First-principles data

DFT (r2SCAN) gives Bi substituting for Sn in antiperovskite Sr3SnO (space group Pm-3m) (1 in 7) a calculated HOMO-LUMO energy gap ΔEHL of 0.000 eV.
DFT-LDA gives TaYBr₈ (space group No. 3) a mean atomic volume of 29.8 Å³/atom.
DFT (PBE) gives rutile-type silicon dioxide a length of lattice vector a of 4.250 Å and a lattice constant c of 2.705 Å. As measured, it has a = 4.177, c = 2.666 Å (diffraction).
DFT (PBE) gives NiCoMoSi₃ (space group No. 160) a DOS near EF (about ±0.2 eV) of 0.641 states/eV per atom.